DFT results

DFT-HSE06 run on Pd₃Cu₁₃ (space group Amm2), neutral B interstitial defect, supercell size: 32 atoms, chemical potential limit: Pd-rich (remark: doubtful: it includes the strain energy of another functional's geometry) finished: formation energy = 1.05 eV
DFT-r2SCAN run on La₂CrO₆ (space group C2/c) finished: volume = 14.2 Å³/atom [observed: volume 14.26 Å³/atom (diffraction)]
DFT-r2SCAN run on LaZnIn (space group C2/m) finished: bulk modulus = 55 GPa
WC run on V₃WO₈ (space group Immm) finished: magnetic moment = 0.41 μB/atom
DFT-PBEsol run on Mg₇Sb (space group Fm3̄m), substitutional Mn impurity at the Mg site (next to 12 Mg), on 1 of 28 sublattice sites finished: substitution energy = 1.05 eV
r2SCAN+D3(BJ) run on Mg₂CdZn₂Se₅(100) slab (space group Imm2), t_film = 6.2 Å finished: ionization potential = 6.05 eV
DFT-HSE06 run on BaCd (space group Pm-3m), (110) surface, 14.7 Å film finished: theoretical band gap = 0.00 eV
DFT-HSE06 run on FeGeO₃ clinopyroxene(001) slab (space group C2/c), t_film = 7.5 Å finished: ionization potential = 5.99 eV
DFT (LDA) run on SrSeO₃ (space group P2₁/m) finished: theoretical smallest direct gap = 3.677 eV
DFT-r2SCAN run on Ga2SiSe (space group I-42d), (110) surface, 10.0 Å film finished: surface energy = 0.73 J/m2
PBEsol+DMFT run on MgNi₃(0001) slab (space group P6₃/mmc), t_film = 8.2 Å finished: largest lasting moment of a d shell in the paramagnet = 0.340 μB, largest instantaneous moment of a d shell = 0.976 μB, mass enhancement of the quasiparticles = 2.345
BEEF-vdW run on RuRhAl₄ (space group Cmmm) finished: density of states within about 0.4 eV of the Fermi level = 0.438 states/eV per atom, energy of mixing from RuAl2 and RhAl2 in the I4/mmm structure = 30.07 meV/atom